Calculations on Ag2ZnBi (P4/mmm) with r²SCAN yield an average volume per atom of 20.1 Å³ per atom.
Calculations on Ca6PN2Br3 (C2/m) with r²SCAN yield a hole mass 15° off the a-axis of 9.4 m₀, a b-axis hole effective mass of 11 m₀ and a hole effective mass mh* at 15° from the (001) normal of 24 m₀.
Calculations on monoclinic C14H17NO3 (No. 9) with r2SCAN+rVV10 yield a NN H–O separation of 1.00 Å, a NN H–N separation of 1.02 Å, a NN C–H separation of 1.08 Å, a NN C–O separation of 1.24 Å and a distance between nearest carbon atoms of 1.39 Å.
Calculations on orthorhombic LuSBr (No. 59) with r2SCAN+rVV10 yield a Br 4p-band center vs. VBM (occupied states) of -1.90 eV.
Calculations on orthorhombic K2BeF4 (No. 62) with r²SCAN yield an average volume per atom of 14.3 Å³ per atom. Measurements on it find a volume of 14.41 Å³/atom (diffraction).
Calculations on monoclinic La3Rh4Zn7 (No. 12) with r²SCAN yield an interband ε2 at 3 eV of 13 and an interband ε2 at 5 eV of 6.8.
Calculations on Au2InGaTe4 (I-4) with r2SCAN+rVV10 yield a barycentre of the filled part of the Ga 4s band referenced to the Fermi energy of -7.50 eV, a Ga 4p PDOS per atom integrated over occupied states of 1.9, a Te 5s PDOS per atom integrated over occupied states of 1.7, a barycentre of the filled part of the Te 5s band referenced to the Fermi energy of -11.94 eV, a Te 5p PDOS per atom integrated over occupied states of 4.3 and a barycentre of the filled part of the Te 5p band referenced to the Fermi energy of -3.45 eV.
Calculations on Fr2NaEuCl6 (Fm-3m) with r2SCAN+rVV10 yield a m(Eu) of 6.11 μB and a m(Cl) of -0.03 μB.
With r2SCAN+rVV10, we obtain for NpHI2 (Cm) a ⟨q_Bader⟩(Np) of 1.76 e, a ⟨q_Bader⟩(H) of -0.60 e and a ⟨q_Bader⟩(I) of -0.58 e.
With HSE, we obtain for rhombohedral K4Ac3US8 (No. 166) a computed band-gap energy of 1.34 eV.
Calculations on monoclinic PdTi2Se4 (No. 12) with HSE yield a computed band-gap energy of 0.00 eV.
With r2SCAN+rVV10, we obtain for the 119Sn Mössbauer spectrum of monoclinic NaSnBrCl2 (No. 11) a Sn isomer shift δ (vs. CaSnO3 or SnO2) of 4.00 mm/s, a QS(Sn) of 0.93 mm/s, an electric field gradient Vzz at Sn of -10.6 ×10²¹ V/m² and a quadrupole asymmetry parameter for tin of 0.59.
With r²SCAN, we obtain for monoclinic YNb2O6 (No. 12) a K0 of 135 GPa.
With r²SCAN, we obtain for Ba2SiO4 (Pnma) a m*_DOS (electrons) of 0.71 m₀, a conduction-band effective DOS at room temperature of 1.5e+19 per cm³, an energy difference between the first and second conduction bands of 0.26 eV, an effective mass of holes of 2.2 m₀, a valence band DOS mass of 2.4 m₀ and a Nv at room temperature of 9.6e+19 per cm³.
With HSE, we obtain for monoclinic Ag2AlTi2S6 (No. 12) a computed Eg (direct) of 1.30 eV.
Calculations on trigonal Sc2AlF9 (No. 164) with r²SCAN yield a ⟨q_Bader⟩(Sc) of 2.30 e, a ⟨q_Bader⟩(Al) of 2.65 e and a ⟨q_Bader⟩(F) of -0.81 e.
Calculations on monoclinic Ti4VS8 (No. 12) with r²SCAN yield a formation energy of -1.56 eV per atom.
Calculations on monoclinic UTiI6 (No. 12) with r2SCAN+U+rVV10 shifted to the HSE06 gap yield an E_onset (direct absorption, α = 10/μm) of 1.80 eV and an ideal solar cell efficiency η (thickness L = 0.5 μm, direct absorption) of 26.9 %.
Calculations on tetragonal Rb3Ta(O2)4 (No. 121) with r²SCAN yield a basal-plane hole effective mass of 4.7 m₀.
Calculations on orthorhombic ScPt2Sn (No. 59) with r²SCAN yield a density of states at the Fermi energy including spin-orbit interaction of 0.50 per eV per atom.
Calculations on trigonal SrLa2As3 (No. 164) with r2SCAN+rVV10 (remark: metallic, and in good metals electrons carry most of the heat) yield a B/G of 2.34, a longitudinal elastic wave velocity (vl) of 4.11 km/s, a sound velocity vT (shear mode) of 2.15 km/s, a mean sound speed of 2.40 km/s, a θ_Debye of 230 K and a lower limit of lattice thermal conductivity of 0.48 W/m-K.
With r²SCAN, we obtain for tetragonal RhIr2InB (No. 123) a plasma energy of 3.72 eV, an rms band velocity at the Fermi level of 3.80 ×10⁵ m/s, an electrical resistivity times electron MFP of 14.0 ×10⁻¹⁶ Ω m², a minimum plasma energy ħω_p of 3.60 eV, an ωp,max of 3.77 eV and a resistivity–mean free path product along the best axis of 13.9 ×10⁻¹⁶ Ω m².
Calculations on Ca2LaCu6 (P6/mmm) with r²SCAN yield an absolute value of eQV_zz/h at the lanthanum nucleus of 31.5 MHz, a highest NQR transition frequency for La of 6.76 MHz, an electric field gradient Vzz at Cu of 4.45 ×10²¹ V/m², a quadrupole asymmetry parameter for copper of 0.33, an absolute value of eQV_zz/h at the copper nucleus of 23.7 MHz and a highest NQR transition frequency for Cu of 12.0 MHz.
Calculations on orthorhombic Cu6AlSi (No. 25) with r²SCAN yield an electric field gradient Vzz at Al of 0.35 ×10²¹ V/m², a quadrupole asymmetry parameter for aluminum of 0.08, an absolute value of eQV_zz/h at the aluminum nucleus of 1.23 MHz, a highest NQR transition frequency for Al of 0.368 MHz, an electric field gradient Vzz at Si of -1.03 ×10²¹ V/m² and a quadrupole asymmetry parameter for silicon of 0.19.